Computed values

| Formula | Space group | System | Method | Calculated band-gap energy [eV] | experimental value |
|---|---|---|---|---|---|
| monoclinic ordered Ba₀.₅Sr₁.₅Ag₂Se₃ | Cm, #8 | - | N12 | 0.94 | - |
| β-MoNi₄ | - | - | revTPSS | 0.00 | band gap = 0 eV (metallic, no gap) |
| monoclinic Ag₂HgSiSe₃Te | Cm, #8 | - | hybrid DFT (HSE06) | 0.78 | - |
| rhombohedral CsBr | R3m, #160 | - | hybrid DFT (HSE06) | 5.21 | CsBr (Pm-3m): band gap = 7.3 eV |
| tetragonal AgCu₂Pt | I4̄m2, #119 | - | hybrid DFT (HSE06) | 0.00 | - |
| orthorhombic ordered Hf₀.₂₅Zr₀.₇₅VSn | Amm2, #38 | - | PBEsol+DMFT | 0.00 | - |
| tetragonal Ba₂IrZnN | P4/mmm, #123 | under uniaxial strain of +2% in the [110] direction, other dimensions fixed | DFT-PBEsol | 0.00 | - |
| orthorhombic Li₂Al | Cmcm, #63 | - | hybrid DFT (HSE06) | 0.00 | - |
| orthorhombic ordered K₀.₅Rb₀.₅F₂ | Cmmm, #65 | - | vdW-DF-cx | 0.00 | - |
| monoclinic CaIn₂S₃O | Cm, #8 | - | WC | 1.50 | - |
| HfZr2TiN2 | Amm2 | - | PBEsol+DMFT | 0.00 | - |
| orthorhombic YGeNO₂ | Imma, #74 | - | DFT (LDA) | 1.51 | - |